Benchmark for CsGaCl4 (Pnma)

Volume: calculated: r2SCAN 33.26 Å³/atom; r2SCAN+rVV10 31.37 Å³/atom | expt.: 32.73 Å³/atom (diffraction); 31.91 Å³/atom (diffraction)